| Crystal | Space group | Case | measured | Functional | Remark | Computed bandgap [eV] |
|---|---|---|---|---|---|---|
| CuPt-type GaInAs₂ | - | (0001) plane strained biaxially by +3.6%, remaining dimensions unchanged | Ga0.5In0.5As (alloy, F-43m): band gap 0.72 eV (polycrystal, 300 K, direct, n = 5e16 to 2.5e18 cm-3, photoconductivity) | PBE0 | doubtful: the run may have ended in a false, metastable or unconverged electronic or spin state | 0.85 |
| CdSnCl₆ (cadmium tin chloride) | - | free-standing 2D crystal | - | HSE06+D3(BJ) | - | 4.31 |
| chalcopyrite AGS | - | under an applied pressure of 4 GPa | AgGaS2 (I-42d) at ambient pressure: band gap 2.67 eV (powder, UV-visible diffuse reflectance) | BLYP | - | 0.92 |
| LaCu₂InO₄ (lanthanum copper indium oxide) | #12 | ε_biax = +1% in the (001) plane | - | PBE | - | 1.02 |